At the PBE+D3 level, a two-dimensional crystal of rhombohedral BiSbTe3 (R3m, #160) (layer count 3) (remark: doubtful) shows an ionization energy of 4.60 eV. According to optB88-vdW, tetragonal Sn2GeC (P-4m2, #115) (remark: doubtful: it includes the strain energy of another functional's geometry) has an energy of mixing from SnC and SnGe in the F-43m structure of 224.3 meV/atom. According to PBEsol+D3, a neutral magnesium antisite on the tin site (site 1 of 3) in monoclinic MgSnO2 (Pm, #6) (vs. pure elements, 24 atoms/cell) (remark: doubtful: it includes the strain energy of another functional's geometry) has a formation energy of -1.87 eV. At the DFT (PBE) level, tetragonal ZrCuSi2 (P4/nmm, #129) shows a density of states within about 0.2 eV of the Fermi level of 0.407 states/eV per atom. According to DFT-LDA, the neutral phosphorus self-interstitial in rhombohedral SnP3 (R-3m, #166) (32-site supercell) has a density of states within about 0.4 eV of the Fermi level of 0.258 states/eV per atom. At the vdW-DF-cx level, RuCo2NiSi8 (Cmmm) (remark: doubtful: it includes the strain energy of another functional's geometry) shows a formation energy of -0.43 eV/atom. At the DFT (PBE) level, rhombohedral ordered MgS0.5Se0.5 (R3m, #160) (remark: doubtful: it includes the strain energy of another functional's geometry) shows a formation energy of -1.24 eV/atom. According to revPBE+D3(BJ), a (11-20)-oriented trigonal InGaAlAs3 surface (P3m1, #156) (4.2 Å thick film) has an ionization energy of 5.24 eV. According to BLYP, a film with its surfaces parallel to the (110) planes of CoNiAl2 (around 8 Å in thickness) has a density of states within about 0.2 eV of the Fermi level of 0.619 states/eV per atom. At the HSEsol level, a (110)-oriented orthorhombic MgCdZn2O4 surface (Amm2, #38) (7.7 Å thick film) shows a calculated smallest direct gap of 1.947 eV. At the DFT (PBEsol) level, orthorhombic ordered Zr0.25Ti0.75O2 (Immm, #71) shows a calculated band gap of 1.99 eV. At the PET-MAD-S 1.6+D3(BJ) (machine-learned potential) level, a neutral sulfur vacancy defect in hexagonal MoSSe (P-6m2, #187) (vs. pure elements, 24 atoms/cell) shows a formation energy of 3.25 eV. According to r2SCAN+rVV10, a two-dimensional crystal of monoclinic Mo3SSe4Te (Cm, #8) (layer count 2) (remark: doubtful) has an ionization energy of 5.63 eV. According to DFT (PBEsol), tetragonal HfC (I4/mmm, #139) ((001) biaxial strain, ε_∥ = +1%) has a density of states within about 0.4 eV of the Fermi level of 0.142 states/eV per atom. According to DFT (PBE), Al substituting for Si in HfSiC2 (R3m) (1 in 7) (remark: doubtful: it includes the strain energy of another functional's geometry) has a substitution energy of 0.66 eV. At the HSE06@PBE level, a two-dimensional crystal of orthorhombic GeSe (layer count 2) shows an ionization energy of 4.80 eV. Measurements on GeSe (orthorhombic (GeS-type, Pnma)) find an ionisation energy of 5.47 eV (photoemission).